How well do first-principles methods describe C6H18AlCl3N2 (Pnma)?

Volume: expt.: 10.38 Å³/atom (203 K, diffraction) | calculated: r²SCAN+D4 9.963 Å³/atom; rVV10 9.785 Å³/atom; HSE06+D3 9.974 Å³/atom; r²SCAN+D3(BJ) 9.827 Å³/atom; PET-OMAD-S+D3(BJ) (machine-learned potential) 9.37 Å³/atom